How well do first-principles methods describe NiAs-type PtBi?

Electron-phonon coupling
- expt.: 0.5264 (single crystal, by McMillan's formula, McMillan relation from measured Tc and calorimetric Debye temperature)
- calculated, r2SCAN: 0.52
- calculated, linear response in PBEsol: 0.49
- calculated, Eliashberg theory (on r2SCAN's linear response, with PBEsol's spin-orbit correction): 0.56
- calculated, PBEsol+SOC: 0.52

Band gap
- expt.: 0 eV (B8_1, a metal, no gap)
- calculated, HISS+SOC: 0.00 eV
- calculated, MS2: 0.00 eV
- calculated, HSE06: 0.00 eV
- calculated, revTPSS: 0.00 eV
- calculated, r2SCAN+SOC: 0.00 eV
- calculated, BEEF-vdW: 0.00 eV
- calculated, optB88-vdW: 0.00 eV
- calculated, LDA: 0.00 eV
- calculated, AM05: 0.00 eV
- calculated, PBEsol: 0.00 eV
- calculated, r2SCAN: 0.00 eV
- calculated, PBE: 0.00 eV
- calculated, revPBE+SOC: 0.00 eV
- calculated, WC: 0.00 eV

Volume
- expt.: 22.13 Å³/atom (diffraction)
- calculated, HISS+SOC: 22.43 Å³/atom
- calculated, revTPSS: 22.59 Å³/atom
- calculated, r2SCAN+rVV10: 22.68 Å³/atom
- calculated, PBEsol: 22.62 Å³/atom
- calculated, LDA: 22.25 Å³/atom
- calculated, PBE: 23.66 Å³/atom
- calculated, BEEF-vdW: 24.6 Å³/atom
- calculated, rev-vdW-DF2: 24.02 Å³/atom
- calculated, r2SCAN: 23.02 Å³/atom
- calculated, TM: 22.64 Å³/atom
- calculated, SevenNet-0 (machine-learned potential): 23.67 Å³/atom
- calculated, vdW-DF-cx: 22.78 Å³/atom
- calculated, HSE06: 22.75 Å³/atom
- calculated, SevenNet-l3i5 (machine-learned potential): 23.66 Å³/atom

Lattice constant c
- expt.: 5.49 Å (NiAs type, powder, 298 K, X-ray diffraction)
- expt.: 5.493 Å (295 K, powder X-ray diffraction)
- calculated, PBE: 5.571 Å
- calculated, r2SCAN: 5.536 Å
- calculated, LDA: 5.465 Å
- calculated, PBEsol: 5.483 Å